Calculated properties

formula, space group, system, functional, remark, highest-frequency Γ mode without LO–TO splitting [cm-1], experiment
LaAuO3, R-3c, -, GGA-PBEsol, without LO-TO splitting, 533, -
Al2PSb, P3m1, -3% uniaxial strain parallel to [11-20], r²SCAN, without LO-TO splitting, 422, -
MoTiSiGe3, C2, ε_biax = -0.75% in the (010) plane, GGA-PBEsol, without LO-TO splitting, 361, -
indium(III) antimonide (InSb), Cmcm, ε_biax = +3.6% in the (010) plane, SevenNet-0 (machine-learned potential), doubtful; without LO-TO splitting, 129, "unstrained InSb (zinc blende, F-43m): highest zone-centre phonon 180 cm⁻¹ (Raman spectroscopy)"
pyrite-type SiN2, -, +0.5% uniaxial strain parallel to [110], r2SCAN+D3(BJ), without LO-TO splitting, 1028, -
Ag3Al, Cmmm, -, r²SCAN, without LO-TO splitting, 214, -
Ag2InAlTe2Se2, P1, -, DFT-LDA, without LO-TO splitting, 341, -
NaRbBi2S4, C2, -, r²SCAN, without LO-TO splitting, 284, -